First-principles data

We ran PBEsol on AgNiPdSn in Amm2, no. 38 and found that its calculated band gap is 0.00 eV. We ran revPBE+D3 on gallium antimonide (GaSb) (constrained to the AlSb lattice) and found that its calculated band gap is 0.00 eV. When unstrained GaSb (zincblende, F-43m) is measured, the band gap is 0.81 eV (4 K). When HfSnO4 in P21212 is calculated with PBEsol+U (remark: doubtful: the cells may differ in a second way, such as a distortion that only some of them made, so their differences needn't come from the stated change), the calculated band gap is 2.90 eV. We ran PBEsol on KCuVN2 in P-4m2, no. 115 (uniaxially strained by +1% along [110]) and found that its calculated band gap is 0.00 eV. When Cd3Y2Al3 in P-6m2, no. 187 is calculated with PW91, the calculated band gap is 0.00 eV. When a 2D sheet of Cd3Pb2SiCl18 is calculated with r²SCAN, the calculated band gap is 1.83 eV. When Co3Ni3PdZn in P4mm, no. 99 (-1.5% (110) biaxial strain) is calculated with LDA, the calculated band gap is 0.00 eV. When LaYAl2O6 in Imm2, no. 44 is calculated with HSE06, the calculated band gap is 5.75 eV. When MgPbGe2N4 in Cm, no. 8 (external pressure of 7.5 GPa) is calculated with HSE06@PBE, the calculated band gap is 1.87 eV. We ran HSE06 on ScCu2InO4 in P-3m1, no. 164 (-1.5% (0001) biaxial strain) and found that its calculated band gap is 2.13 eV. We ran HSE06@PBE on ordered InP0.5As0.5 in P-4m2, no. 115 and found that its calculated band gap is 0.96 eV. When ordered Hf0.25Ti0.75O2 in Cmmm, no. 65 is calculated with HSE06, the calculated band gap is 3.44 eV. When chalcopyrite cadmium germanium phosphide is calculated with LDA, the calculated band gap is 0.64 eV. Measurements on it find a band gap of 1.8 eV. When BaCdAsF in P4/nmm, no. 129 (uniaxially strained by +1% along [001]) is calculated with LDA, the calculated band gap is 0.88 eV. We ran LDA on Zn6B2C3O3 in Pmm2, no. 25 (external pressure of 3 GPa) and found that its calculated band gap is 0.00 eV. When NbW3S7Se in Pm (+1.5% uniaxial strain along [010]) is calculated with LAK, the calculated band gap is 0.00 eV. When SrBaTi2O6 in P4/mmm (+1% biaxial strain in the (001) plane) is calculated with PBE0, the calculated band gap is 3.99 eV. As measured, Ba0.5Sr0.5TiO3 (alloy, Pm-3m) has an optical gap of 3.96 eV (film). When bismuth tetroxide (BiO2) in P42/mnm, no. 136 is calculated with WC, the calculated band gap is 0.00 eV. Measurements on BiO2 (C2/c) find a band gap of 2.0 eV (powder). When Cs2NaNiF6 in Fm-3m is calculated with PBE, the calculated band gap is 0.00 eV. We ran HSEsol on a 2D sheet of Sn3V2O8 (+2.4% in-plane biaxial strain) and found that its calculated band gap is 3.15 eV. When SrMgGe in F-43m, no. 216 is calculated with PBE, the calculated band gap is 0.84 eV. We ran r²SCAN on ZrGeO4 in Cmmm and found that its calculated band gap is 1.80 eV. When NiAgAl2 in R-3m is calculated with PBEsol, the calculated band gap is 0.00 eV. When barium hexaboride (BaB6) in Pm-3m, no. 221 is calculated with revPBE+D3(BJ), the calculated band gap is 0.00 eV. When Zn2SbBr in R-3m is calculated with TPSS, the calculated band gap is 0.00 eV. When CrZr2N3 in I4/mmm, no. 139 is calculated with r²SCAN, the calculated band gap is 0.00 eV. When Mg2Sn2S3Se in Cm, no. 8 is calculated with HSE06@PBE, the calculated band gap is 1.21 eV. When Hf3Ti3C4 in P3m1 (at 12 GPa) is calculated with WC, the calculated band gap is 0.00 eV. When IrFe2Ni in P3m1, no. 156 is calculated with PBE, the calculated band gap is 0.00 eV. We ran r²SCAN on TaNb2SbO10 in Pm, no. 6 (remark: doubtful) and found that its calculated band gap is 1.91 eV. When CoP in Pnma is calculated with LDA, the calculated band gap is 0.00 eV. We ran PBE on Bi2BAlO6 in P4/mmm and found that its calculated band gap is 0.73 eV.